Calculated properties

Q: What does r²SCAN give for CaBiO$_{4}$CF (space group Pca2$_{1}$)?
A: The volume per atom is 12.3 Å³ per atom.
Experimentally, CaBiO4CF (Pmmn) has a volume of 12.23 Å³/atom (diffraction).

Task: estimate the r²SCAN result for Si2(CN2)N2 (space group P42/m).
Answer: volume per atom 18.4 Å³ per atom

Task: estimate the r²SCAN result for niobium pentoxide (Nb$_{2}$O$_{5}$) (space group Pmmn).
Answer: volume per atom 14.0 Å³ per atom
Experimentally, Nb2O5 (C2/c) has a volume of 11.91 Å³/atom (diffraction).

Task: estimate the HSE06 result for Ti$_{9}$Mg$_{6}$N$_{16}$ (space group P2).
Answer: volume per atom 9.8 Å³ per atom

Task: estimate the HSE06 result for BeGa2P2Se (space group Pmn21).
Answer: volume per atom 19.4 Å³ per atom

Task: estimate the r²SCAN result for Cu$_{3}$Ni$_{5}$W (space group Pmmn).
Answer: volume per atom 11.3 Å³ per atom

Q: What does r²SCAN give for Ni2Pt7 (space group Immm)?
A: The volume per atom is 14.5 Å³ per atom.

Q: What does r²SCAN give for Ru2Ir3B3 (space group Amm2)?
A: The volume per atom is 11.7 Å³ per atom.

Q: What does r²SCAN give for PtNdSb (space group P6$_{3}$mc)?
A: The volume per atom is 24.4 Å³ per atom.

Task: estimate the r²SCAN result for Ni3Sn2Sb (space group P6/mmm).
Answer: volume per atom 17.1 Å³ per atom

Q: What does r²SCAN give for Hf5Ti2Sn2N6 (space group P-3m1)?
A: The volume per atom is 13.3 Å³ per atom.

Task: estimate the r2SCAN+rVV10 result for MnNa$_{2}$TeO$_{6}$ (space group P-31c).
Answer: volume per atom 11.7 Å³ per atom

Task: estimate the r²SCAN result for CsCu2PaSe4 (space group Amm2).
Answer: volume per atom 29.9 Å³ per atom

Q: What does r2SCANh give for In2MoO6 (space group P42/mnm)?
A: The volume per atom is 12.2 Å³ per atom.

Task: estimate the r2SCAN+rVV10 result for magnesium tetraboride (MgB$_{4}$) (space group Pnma).
Answer: volume per atom 8.8 Å³ per atom
In experiments on it, the volume is 9.04 Å³/atom (diffraction).

Q: What does r²SCAN give for Ga$_{2}$Ir$_{5}$Ca$_{2}$ (space group R-3m)?
A: The volume per atom is 17.3 Å³ per atom.

Task: estimate the r²SCAN result for Na$_{3}$Ge$_{3}$TaSi$_{2}$O$_{14}$ (space group P1).
Answer: volume per atom 12.3 Å³ per atom

Q: What does r2SCAN+rVV10 give for Si5B11C5P11 (space group Pmm2)?
A: The volume per atom is 11.2 Å³ per atom.

Q: What does r2SCAN+rVV10 give for In$_{2}$CuKS$_{4}$ (space group I-42m)?
A: The volume per atom is 25.2 Å³ per atom.

Task: estimate the r²SCAN result for GaNbGe (space group Cmcm).
Answer: volume per atom 16.3 Å³ per atom

Q: What does r²SCAN give for Ti8C7N (space group P4332)?
A: The volume per atom is 10.0 Å³ per atom.

Task: estimate the r2SCAN+rVV10 result for triclinic LiCr4Rh(CO)20(C2HNF2)3(CN)F2 (space group P1).
Answer: volume per atom 13.1 Å³ per atom

Q: What does r²SCAN give for GaInNa$_{2}$Se$_{4}$ (space group P2/m)?
A: The volume per atom is 24.3 Å³ per atom.

Task: estimate the r2SCAN+rVV10 result for CuNaRb$_{4}$O$_{3}$ (space group C2/m).
Answer: volume per atom 24.0 Å³ per atom